Simulation summary

| crystal | symmetry | functional | result | expt. |
|---|---|---|---|---|
| Sc2YSb3 | No. 71 | MACE-MPA-0 (machine-learned potential) | Hill shear modulus 38.22 GPa; Young's modulus (Voigt–Reuss–Hill average) 95.32 GPa; highest Γ-point phonon frequency of the simulation cell 202.5 cm-1; YSb–ScSb mixing energy (Fm-3m endmembers as reference) 17.15 meV atom⁻¹; Poisson's ratio νH in the Hill approximation 0.247; polycrystalline longitudinal elastic wave velocity vl 4.520 km/s | - |
| In5PAs2Sb2 | No. 160 | GGA-PBE | Hill shear modulus 16.27 GPa; Young's modulus (Voigt–Reuss–Hill average) 43.45 GPa; elastic tensor component C11 65.05 GPa; elastic tensor component C12 41.23 GPa; elastic tensor component C13 24.51 GPa; elastic tensor component C33 86.09 GPa | - |
| Pd | Fm-3m | MEAM (force field) | Hill shear modulus 49.76 GPa; Young's modulus (Voigt–Reuss–Hill average) 137.6 GPa; elastic tensor component C11 234.7 GPa; elastic tensor component C12 176.8 GPa; elastic tensor component C44 71.53 GPa; Poisson's ratio νH in the Hill approximation 0.383 | shear modulus = 43 GPa (polycrystal, coarse-grained, fully dense), Young's modulus = 124 GPa (in tension), C11 = 222.13 GPa (single crystal, 293 K, ultrasonic), C12 = 176.1 GPa (fcc), C44 = 70.77 GPa (single crystal, 220 K), Poisson's ratio = 0.39 (296 K, annealed) |
| Pd2GeSi | Pmn21 | SevenNet-l3i5 (machine-learned potential) | Hill shear modulus 29.81 GPa; Young's modulus (Voigt–Reuss–Hill average) 83.35 GPa | - |
| InScN2 | No. 12 | GGA-PBE | Hill shear modulus 105.4 GPa; Young's modulus (Voigt–Reuss–Hill average) 264.2 GPa | - |
| Hf6ZrC7 | R-3m | PET-MAD-S 1.6 (machine-learned potential) | Hill shear modulus 171.8 GPa; Young's modulus (Voigt–Reuss–Hill average) 407.6 GPa; elastic tensor component C11 439.4 GPa; elastic tensor component C12 97.33 GPa; elastic tensor component C13 113.5 GPa; elastic tensor component C33 422.0 GPa | - |
| Zn3Cd2S3Se2 | No. 160 | PET-OMat-S (machine-learned potential) | Hill shear modulus 23.77 GPa; Young's modulus (Voigt–Reuss–Hill average) 62.49 GPa; elastic tensor component C11 88.16 GPa; elastic tensor component C12 42.21 GPa; elastic tensor component C13 34.52 GPa; elastic tensor component C33 106.3 GPa | - |
| Al2AsSb | No. 160 | PET-OMat-S+D3(BJ) (machine-learned potential) | Hill shear modulus 31.23 GPa; Young's modulus (Voigt–Reuss–Hill average) 80.03 GPa; elastic tensor component C11 106.8 GPa; elastic tensor component C12 38.60 GPa; elastic tensor component C13 34.60 GPa; elastic tensor component C33 119.9 GPa | - |
| Si6GeC3Sn2 | No. 8 | PET-OMat-S (machine-learned potential) | Hill shear modulus 46.17 GPa; Young's modulus (Voigt–Reuss–Hill average) 117.8 GPa; highest Γ-point phonon frequency of the simulation cell 846.2 cm-1; Poisson's ratio νH in the Hill approximation 0.276; polycrystalline longitudinal elastic wave velocity vl 6.075 km/s; S-wave velocity of the polycrystalline material 3.381 km/s | - |
| MnMg2B6 | No. 12 | SevenNet-0 (machine-learned potential) | Hill shear modulus 108.4 GPa; Young's modulus (Voigt–Reuss–Hill average) 276.0 GPa | - |
| galena (lead(II) sulfide) | - | GGA-PBEsol | Hill shear modulus 34.17 GPa; Young's modulus (Voigt–Reuss–Hill average) 86.29 GPa; elastic tensor component C11 150.8 GPa; elastic tensor component C12 15.40 GPa; elastic tensor component C44 20.80 GPa; Poisson's ratio νH in the Hill approximation 0.263 | shear modulus = 33 GPa (cubic, polycrystal, 293 K), Young's modulus = 68.95 GPa (polycrystal, PECS sintered, resonant ultrasound spectroscopy), C11 = 127 GPa (rock salt, 300 K), C12 = 29.8 GPa (cubic), C44 = 25 GPa (galena, single crystal, 298 K), Poisson's ratio = 0.27 (295 K, Voigt-Reuss-Hill average of measured elastic constants) |
| YScAlN3 | P3m1 | GGA-PBEsol | Hill shear modulus 122.9 GPa; Young's modulus (Voigt–Reuss–Hill average) 306.7 GPa; elastic tensor component C11 371.9 GPa; elastic tensor component C12 131.2 GPa; elastic tensor component C13 98.00 GPa | - |